Within r2SCAN, Rh2FeGa (P4/mmm) is found to have a V/N of 13.4 Å³ per atom.
SnCuSbTe₃ (P2₁/m) was studied in r²SCAN+rVV10, where its V/N equals 29.5 Å³ per atom.
La5Sb4S (I4/m) was studied in r²SCAN+rVV10, where its V/N equals 32.9 Å³ per atom.
Within r2SCAN, intermetallic Ca₆ZnAl (I4/mmm) is found to have a V/N of 33.9 Å³ per atom.
Rb4Sr2TiAs4 (Cc) was studied in r²SCAN+rVV10, where its V/N equals 33.6 Å³ per atom.
Within r²SCAN+U, FeBPO₆H₂ (P3₂21) is found to have a V/N of 9.5 Å³ per atom.
Within r2SCAN, Zn3In5 (Cmmm) is found to have a V/N of 21.9 Å³ per atom.
Within r2SCAN, intermetallic Y₈IrIn₂ (C2/m) is found to have a V/N of 28.5 Å³ per atom.
Within r2SCAN, Ni5ZnGa2 (I4/mmm) is found to have a V/N of 11.4 Å³ per atom.
intermetallic VCoRh (Cm) was studied in r2SCAN, where its V/N equals 12.6 Å³ per atom.
Within r2SCAN, Fe4PdPt15 (P4/mmm) is found to have a V/N of 14.8 Å³ per atom.
Within r2SCAN, ordered Hf₀.₇₅Ti₀.₂₅ (Pmm2) is found to have a V/N of 21.2 Å³ per atom.
intermetallic Ti₃Fe₄Zn (P4/mmm) was studied in r2SCAN, where its V/N equals 13.5 Å³ per atom.
the calcium rhodium copper nitride Ca₂RhCuN (P4/mmm) was studied in r2SCAN, where its V/N equals 18.5 Å³ per atom.
Within r2SCAN, Sc2TiPt9 (P4/mmm) is found to have a V/N of 15.5 Å³ per atom.
Within r2SCAN, Sc4AuSnO (Cmcm) is found to have a V/N of 19.4 Å³ per atom.
Within r²SCAN+rVV10, the yttrium hafnium antimonide Y₃HfSb₄ (P2/c) is found to have a V/N of 27.9 Å³ per atom.
Within r2SCAN, Mo2Co3Ir3 (Amm2) is found to have a V/N of 13.2 Å³ per atom.
Y6AtO12 (R-3) was studied in r2SCAN, where its V/N equals 14.1 Å³ per atom.
Rb2Os3TaO12 (R-3m) was studied in r2SCAN, where its V/N equals 14.8 Å³ per atom.
the scandium vanadium oxide ScVO₃ (R3̄) was studied in r²SCAN+U, where its V/N equals 10.9 Å³ per atom.
In the lab, C8H6Br2Cl2CuN4 (P21/c) shows a volume of 13.50 Å³/atom (130 K, diffraction). C8H6Br2Cl2CuN4 (P21/c) was studied in r²SCAN+rVV10, where its V/N equals 13.2 Å³ per atom.
Within r²SCAN+U, the sodium thallium nickel fluoride NaTlNiF₆ (P3̄1c) is found to have a V/N of 13.8 Å³ per atom.
intermetallic Sr₃Ni₂In₃ (Cmcm) was studied in r2SCAN, where its V/N equals 26.9 Å³ per atom.
Within r2SCAN, intermetallic Au₅Zn₂ (Ibam) is found to have a V/N of 16.8 Å³ per atom.
When Ce (Fm-3m) is measured, the volume is 34.37 Å³/atom (diffraction). double hexagonal close-packed Ce was studied in r2SCAN, where its V/N equals 25.8 Å³ per atom.
Within r²SCAN+rVV10, C14H12O6S3 (C2/c) is found to have a V/N of 10.4 Å³ per atom.
the yttrium indium gallium bromide YIn₂GaBr₆ (R3) was studied in r²SCAN+rVV10, where its V/N equals 34.2 Å³ per atom.
HfCu₂Bi₂O₄Se₂ (I4/mmm) was studied in r2SCAN, where its V/N equals 15.3 Å³ per atom.
Within r²SCAN+rVV10, Ra₄PBr₄ (C2/m) is found to have a V/N of 43.3 Å³ per atom.
the magnesium nickel chloride Mg₃NiCl₈ (R3̄m) was studied in r²SCAN+U+rVV10, where its V/N equals 21.6 Å³ per atom.
the scandium palladium germanide ScPd₆Ge (Amm2) was studied in r2SCAN, where its V/N equals 15.3 Å³ per atom.